DFT results

A sheet of Ge2NBr (on the lattice of Ge2NI) was studied in PBE (remark: without LO-TO splitting), where its top optical phonon equals 685 cm⁻¹.
barium hexafluorogermanate (R-3m, #166) (+2.4% (0001) biaxial strain) was studied in PBE (remark: without LO-TO splitting), where its top optical phonon equals 584 cm⁻¹.
Within r2SCAN, rock-salt LiCl (Fm-3m) (+4.5% biaxial strain in the (110) plane) (remark: without LO-TO splitting) is found to have a top optical phonon of 172 cm⁻¹. In the lab, LiCl (Fm-3m) shows a highest zone-centre phonon of 201 cm⁻¹ (film, far-infrared transmission).
Within Tersoff (force field), ordered Si0.5Ge0.5 (Cm, #8) (1 GPa) (remark: without LO-TO splitting) is found to have a top optical phonon of 519 cm⁻¹. As measured, Si0.5Ge0.5 (diamond-type random alloy, Fd-3m) has a highest zone-centre phonon of 490 cm⁻¹ (film, 300 K, Raman scattering).
Within SevenNet-0 (machine-learned potential), Pb2HfTiO6 (P4mm) (remark: without LO-TO splitting) is found to have a top optical phonon of 737 cm⁻¹.
An ultrathin sheet of hafnium tritelluride was studied in MACE-MPA-0 (machine-learned potential) (remark: without LO-TO splitting), where its top optical phonon equals 167 cm⁻¹.
γ-copper(I) bromide (-1% (111) biaxial strain) was studied in PBE (remark: without LO-TO splitting), where its top optical phonon equals 128 cm⁻¹. In the lab, unstrained CuBr (F-43m) shows a highest zone-centre phonon of 138 cm⁻¹ (single crystal, 80 K, Raman).
AlGa2In3P6 (Cm, #8) was studied in GFN1-xTB (tight binding) (remark: without LO-TO splitting), where its top optical phonon equals 387 cm⁻¹.
Within PBE, Sn3Sb4 (P6_3/m, #176) (remark: without LO-TO splitting) is found to have a top optical phonon of 165 cm⁻¹.
mercury telluride (F-43m, #216) was studied in r2SCAN (remark: without LO-TO splitting), where its top optical phonon equals 102 cm⁻¹. Measurements on HgTe (zinc blende, F-43m) find a highest zone-centre phonon of 116 cm⁻¹ (film, 1.5 K, resonant Raman scattering).
Within PBEsol, PbGeC2 (P-4m2, #115) (uniaxial ε_[110] = +2%, ε_⊥ = 0) (remark: without LO-TO splitting) is found to have a top optical phonon of 614 cm⁻¹.
Within PET-MAD-S 1.6 (machine-learned potential), BaCdBiF (P4/nmm) (+1% uniaxial strain along [001]) (remark: without LO-TO splitting) is found to have a top optical phonon of 214 cm⁻¹.